{"compound": "FeF2", "space_group": "Fddd", "measured": "FeF2 (P42/mnm): volume 12.17 Å³/atom (diffraction)", "method": "r2SCAN+U", "volume [Å³/atom]": 13.6}
{"compound": "BeFeF5", "space_group": "Cmc21", "method": "r2SCAN+U", "volume [Å³/atom]": 14.0}
{"compound": "ScCs3Cl6", "space_group": "I4/m", "measured": "ScCs3Cl6 (Fm-3m): volume 34.44 Å³/atom (293 K, diffraction)", "method": "r2SCAN+rVV10", "volume [Å³/atom]": 35.1}
{"compound": "CoB2O4F2", "space_group": "Cm", "method": "r2SCAN+rVV10", "net magnetic moment [μB/atom]": 0.00}
{"compound": "cubic SrTiO3", "space_group": "Pm-3m", "measured": "volume 11.85 Å³/atom (diffraction)", "method": "DFT-r2SCAN", "volume [Å³/atom]": 11.9}
{"compound": "Li3VO4", "space_group": "P-43m", "method": "DFT-r2SCAN", "net magnetic moment [μB/atom]": 0.00}
{"compound": "lithium hexafluoroarsenate", "space_group": "R-3", "method": "DFT-HSE06", "calculated least direct gap [eV]": 8.39}
{"compound": "AlTi7H2", "space_group": "Fm-3m", "method": "DFT-r2SCAN", "volume [Å³/atom]": 13.8}
{"compound": "KCs2I3", "space_group": "C2/m", "method": "HSEsol", "net magnetic moment [μB/atom]": 0.00}
{"compound": "Mg4CeN4", "space_group": "I4/m", "method": "DFT-PBE", "volume [Å³/atom]": 13.0}
{"compound": "V2WBr12", "space_group": "P-31m", "method": "r2SCAN+U+rVV10", "formation energy [eV/atom]": -0.75}
{"compound": "AlK3P2", "space_group": "Ibam", "method": "DFT-HSE06", "calculated least direct gap [eV]": 1.61}
{"compound": "AuLaO2", "space_group": "Cmcm", "method": "DFT-HSE06", "calculated least direct gap [eV]": 2.63}
{"compound": "CsMnCl3", "space_group": "Pm-3m", "measured": "CsMnCl3 (CsMnCl3-I, rhombohedral, R-3m): formation enthalpy -228.8 kcal/mol (298 K, solution calorimetry)", "method": "r2SCAN+U+rVV10", "formation energy [eV/atom]": -1.98}
{"compound": "Fe2O5P", "space_group": "I4_1md", "method": "r2SCAN+U", "largest altermagnetic splitting [eV]": 0.56, "mean altermagnetic splitting [eV]": 0.204, "lead of the best altermagnetic order over the best other [meV per magnetic atom]": 25.8}
{"compound": "ThAsTe", "space_group": "I4/mmm", "method": "r2SCAN+rVV10", "volume [Å³/atom]": 27.2}
{"compound": "RbCu4Br5", "space_group": "F-43m", "method": "DD-r2SCANH with spin-orbit coupling", "calculated band gap [eV]": 2.91}
{"compound": "lithium orthoplumbate", "space_group": "Cmcm", "method": "DFT-r2SCAN", "net magnetic moment [μB/atom]": 0.00}
{"compound": "CrNa2SiO4", "space_group": "P4/nmm", "method": "r2SCAN+U", "density [g/cm³]": 2.90, "energy above competing phases [meV/atom]": 152}
{"compound": "Cs3GaF6", "space_group": "Fm-3m", "measured": "volume 21.08 Å³/atom (diffraction)", "method": "r2SCAN+rVV10", "volume [Å³/atom]": 20.2}
{"compound": "sulfur tetrabromide", "space_group": "P-43m", "method": "r2SCAN+D4", "volume [Å³/atom]": 34.5}
{"compound": "Ge3Mo4S11", "space_group": "P3", "method": "r2SCAN+rVV10", "density [g/cm³]": 4.14, "energy above competing phases [meV/atom]": 61, "cohesive energy [eV/atom]": 4.59}
{"compound": "ZnCu2Mg2Si", "space_group": "Cmcm", "method": "DFT-r2SCAN", "net magnetic moment [μB/atom]": 0.00}
{"compound": "RuFeO4", "space_group": "I4_1md", "method": "a study of an altermagnet's splitting in HSE06 (with r2SCAN+U's k-mesh correction)", "remark": "from a coarse k-mesh", "mean altermagnetic splitting in HSE06 [eV]": 0.119}